Simulation summary

Calculations on CrFeO3 (R-3) (+2.4% uniaxial strain along [0001]) with rigid-ion Morse (force field) yield a volume per atom of 9.8 Å3/atom.
With MEAM (force field), we obtain for δ-Al3Pd2 (-1.5% (11-20) biaxial strain) a volume per atom of 14.6 Å3/atom.
Calculations on YLaMgO4 (I4mm) with r2SCAN meta-GGA yield a volume per atom of 12.7 Å3/atom.
In experiments on PbSr (Cmcm), the volume is 35.66 Å³/atom (diffraction). With DFT (PBEsol), we obtain for PbSr (Cmcm) a volume per atom of 35.4 Å3/atom.
With r2SCAN meta-GGA, we obtain for AgCu2Sn (Pm) a volume per atom of 15.8 Å3/atom.
Experimentally, unstrained MnS (F-43m) has a volume of 21.95 Å³/atom (diffraction). Calculations on manganese(II) sulfide (R-3m) (+1.6% (0001) biaxial strain) with SevenNet-0 (machine-learned potential) yield a volume per atom of 17.2 Å3/atom.
Calculations on Ti3SrBa2O9 (Cmmm) with r2SCAN meta-GGA yield a volume per atom of 12.5 Å3/atom.
With DFT (PBEsol), we obtain for GaSnSbS4 (I-4m2) a volume per atom of 21.8 Å3/atom.